{"formula": "boron subarsenide (0001) surface", "sg": "R-3m, No. 166", "xc": "r²SCAN+rVV10", "remark": "a learned potential puts a cut that couldn't be used 0.38 J/m² lower", "E_vac − E_VBM (semilocal DFT) [eV]": 6.65, "semilocal EA [eV]": 3.80}
{"formula": "MgIn2GeN4", "sg": "Pmn21", "case": "(010) surface, against: InP", "xc": "r²SCAN+rVV10", "remark": "about 0.3 eV less on a face of like energy", "E_vac − E_VBM (semilocal DFT) [eV]": 5.59, "semilocal EA [eV]": 4.24}
{"formula": "zinc-blende GaP", "sg": "F-43m", "case": "(110) surface", "xc": "r²SCAN+rVV10", "E_vac − E_VBM (semilocal DFT) [eV]": 5.50, "semilocal EA [eV]": 3.75, "measured": "ionisation energy 6.01 eV ((110) face), electron affinity 3.74 eV ((110) face, photoemission ionisation energy less the band gap)"}
{"formula": "BaTiO3", "sg": "Amm2", "case": "(010) surface", "xc": "r²SCAN+rVV10", "E_vac − E_VBM (semilocal DFT) [eV]": 6.29, "semilocal EA [eV]": 3.72, "measured": "BaTiO3 (phase not stated): electron affinity 3.82 eV (conduction band minimum relative to vacuum)"}
{"formula": "perovskite neodymium chromite (100) surface", "case": "atoms: as cut, against: GaAs", "xc": "r²SCAN+U+rVV10", "remark": "4f levels left out", "E_vac − E_VBM (semilocal DFT) [eV]": 6.45, "semilocal EA [eV]": 3.49, "E_CBM − E_CBM(GaAs) at the semi-local DFT level [eV]": 0.60, "semilocal valence band offset (hole barrier) from GaAs [eV]": 1.32, "lower of the electron and hole injection barriers from GaAs in non-hybrid DFT [eV]": 0.60}
{"formula": "Ba2YInSe5 (100) surface", "sg": "Cmc2_1, No. 36", "xc": "r²SCAN+rVV10", "E_vac − E_VBM (semilocal DFT) [eV]": 5.03, "semilocal EA [eV]": 3.45}
{"formula": "K3Tl(TeO3)2 (10-10) surface", "sg": "P-3, No. 147", "xc": "r²SCAN+rVV10", "E_vac − E_VBM (semilocal DFT) [eV]": 4.16, "semilocal EA [eV]": 1.15}
{"formula": "orthorhombic distrontium germanide (010) surface", "case": "atoms: as cut", "xc": "r²SCAN", "E_vac − E_VBM (semilocal DFT) [eV]": 3.45, "semilocal EA [eV]": 2.76}
{"formula": "lithium borocarbide (11-20) surface", "sg": "P6_3/mmc, No. 194", "xc": "r²SCAN", "remark": "about 0.9 eV more on a face of like energy", "E_vac − E_VBM (semilocal DFT) [eV]": 3.85, "semilocal EA [eV]": 2.78}
{"formula": "cubic barium stannate (100) surface", "sg": "Pm-3m, No. 221", "xc": "r²SCAN+rVV10", "remark": "from the mean of two faces 2.0 eV apart", "E_vac − E_VBM (semilocal DFT) [eV]": 5.05, "semilocal EA [eV]": 3.40, "measured": "BaSnO3 (Pm-3m): ionisation energy 7.01 eV, electron affinity 3.91 eV"}
{"formula": "Lu2MoO6 (42-1) surface", "sg": "C2/c, No. 15", "case": "atoms: as cut, against: SiC", "xc": "r²SCAN", "E_vac − E_VBM (semilocal DFT) [eV]": 6.41, "semilocal EA [eV]": 4.12}
{"formula": "Ti3SnO8", "sg": "P2", "case": "(001) surface", "xc": "r²SCAN+rVV10", "E_vac − E_VBM (semilocal DFT) [eV]": 7.51, "semilocal EA [eV]": 4.65}